Calculated properties

marcasite FeTe2 (Pnnm) by r2SCAN meta-GGA -> average volume per atom 21.2 Å³/atom; vs observed: volume = 21.44 Å³/atom (diffraction)